First-principles data

PET-OMAD-S (machine-learned potential) predicts that Ge1 Hg1 Sr2 [#225] has a cell volume per atom of 28.6 A^3/atom.
DFT (r2SCAN) gives Cr1 Ir5 [#38] a cell volume per atom of 13.8 A^3/atom.
EAM (force field) predicts that L12 TiPd$_3$ has a cell volume per atom of 15.7 A^3/atom. Experimentally, TiPd3 (Pm-3m) has a volume of 13.94 Å³/atom (diffraction).
PET-MAD-S 1.6 (machine-learned potential) gives Mg1 Pd2 Sr1 [#166] a cell volume per atom of 23.0 A^3/atom.